Computed values

TaZn3 [P-6m2] by PBEsol => volume 15.2 Å³/atom
Hf-Ni-Zn-Ga compound Hf₂Ni₄ZnGa [P-3m1] by PET-OMat-S (machine-learned potential) => volume 14.4 Å³/atom
ordered Hf₀.₅Ti₀.₅S₂ [P2₁] by r2SCAN => volume 19.0 Å³/atom
InGa2AsSb2 [Cm] by PET-OMat-S (machine-learned potential) => volume 29.8 Å³/atom
LaAu2ZnGa [F222] by MACE-MPA-0 (machine-learned potential) => volume 21.5 Å³/atom
Ti2MoFe [P4/mmm] by PBEsol => volume 13.9 Å³/atom
Cu2 Hg1 S1 Se3 Sn1 [Cm] by HSE06 => volume 24.0 Å³/atom
Ca2 Cu1 Fe1 O3 S1 [P4/nmm] by PBEsol => volume 13.0 Å³/atom
Hf2 S4 Se1 Ta1 Te1 [Cm] by r2SCAN+D3(BJ) => volume 23.3 Å³/atom
NbV2C2 [R-3m] by PBEsol => volume 10.9 Å³/atom
hafnium tantalum silicide HfTa₂Si₂ [P4/mbm] by PBEsol => volume 16.0 Å³/atom
titanium molybdenum carbide Ti₃Mo₂C₅ [C2/m] by r2SCAN+SOC => volume 10.1 Å³/atom
yttrium antimonide Y₂Sb [Pnma] by PBEsol => volume 27.5 Å³/atom
Mn-Fe-Co compound MnFe₅Co₂ [Cmm2] by MACE-MPA-0 (machine-learned potential) => volume 11.6 Å³/atom
Cd1 S1 Te3 Zn3 [Amm2] by HSE06 => volume 28.0 Å³/atom
W-Cr compound WCr₅ [P-1] by HISS+SOC => volume 12.0 Å³/atom
Sc-Ti-Co-Au compound ScTiCo₈Au₂ [P-4m2] by PBEsol => volume 12.6 Å³/atom
BaVS3 [Cmc21] by MACE-MPA-0 (machine-learned potential) => volume 22.1 Å³/atom [experimental value: volume = 21.73 Å³/atom (diffraction)]
Sc3Cu3SeS5 [P31m] by r2SCAN => volume 18.6 Å³/atom
Pd-Cu compound Pd₄Cu [I4/mmm] by PET-OMat-S (machine-learned potential) => volume 14.6 Å³/atom
Pb [I41/amd] by PET-MAD-S 1.6 (machine-learned potential) => volume 32.3 Å³/atom [experimental value: Pb (Fm-3m): volume = 30.32 Å³/atom (diffraction)]
Zr6AgZn [Pm-3] by PET-MAD-S 1.6 (machine-learned potential) => volume 21.0 Å³/atom
zirconium titanium iron hydride Zr₃TiFe₄H₄ [Fmm2] by r2SCAN+rVV10 (remark: doubtful: the cells may be in different spin or electronic states, so their differences needn't come from the stated change) => volume 11.2 Å³/atom
Ag1 O1 Se1 Y1 [R-3m] by r2SCAN+rVV10 => volume 18.4 Å³/atom